DFT results

At the r2SCAN meta-GGA level, the (110) surface of half-Heusler TaFeSb (space group F-43m) (10.5 Å film) (remark: doubtful) shows a work function Φ of 4.15 eV. According to DFT (PBE), a (110)-oriented rock-salt NTi surface (7.4 Å thick film) has a work function Φ of 3.05 eV. As measured, NTi (Fm-3m) has a work function of 4.7 eV. At the rev-vdW-DF2 level, the (10-11) surface of Li3Al2 (space group R-3m) (11.1 Å film) shows a work function Φ of 3.42 eV. According to PBE+D3(BJ), a sheet of CrNbS4 (space group Cm) (1 layer) has a work function Φ of 5.91 eV. At the DFT-LDA level, a (001)-oriented film of VW2 (parent-cubic {110} orientation, with a thickness of about 13 Å) shows a work function Φ of 5.05 eV. At the DFT (PBEsol) level, a (100)-oriented Ge2W surface (space group I4/mmm) (8.3 Å thick film) shows a work function Φ of 4.79 eV. According to DFT (PBEsol), the (010) surface of Ni3Sn3Bi (space group Cm) (6.1 Å film) has a work function Φ of 4.44 eV. At the r2SCAN+SOC level, a (010)-oriented PtSiTi surface (space group Pnma) (5.7 Å thick film) shows a work function Φ of 4.65 eV. According to DFT (PBEsol), a (11-20)-oriented LaNi2Si surface (space group R-3m) (8.0 Å thick film) has a work function Φ of 3.79 eV. According to DFT (PBE), V_S^{0} in a sheet of Hf3S2Se2Te2 (supercell of 27 atoms) has a work function Φ of 4.65 eV. At the DFT-LDA level, the (11-20) surface of Zr3NbC4 (space group R-3m) (4.9 Å film) shows a work function Φ of 3.56 eV. According to DFT (PBE), an ultrathin sheet of Se2Ta has a work function Φ of 5.38 eV. At the PBE+D3 level, a (110)-oriented fluorite-type AuGa2 surface (4.4 Å thick film) shows a work function Φ of 4.38 eV. According to DFT (PBE), a (11-20)-oriented Bi2SnZn surface (space group R3m) (7.0 Å thick film) has a work function Φ of 4.42 eV. At the rev-vdW-DF2 level, an ultrathin sheet of hexagonal graphite (C) (number of layers: 2) (remark: doubtful) shows a work function Φ of 4.45 eV. Measurements on C (graphene, P63/mmc) find a work function of 4.6 eV (monolayer). According to MS2, a (001)-oriented cubic CTa surface (6.7 Å thick film) has a work function Φ of 3.46 eV. When it is measured, the work function is 4.3 eV ((001) face, experiment quoted from Aizawa).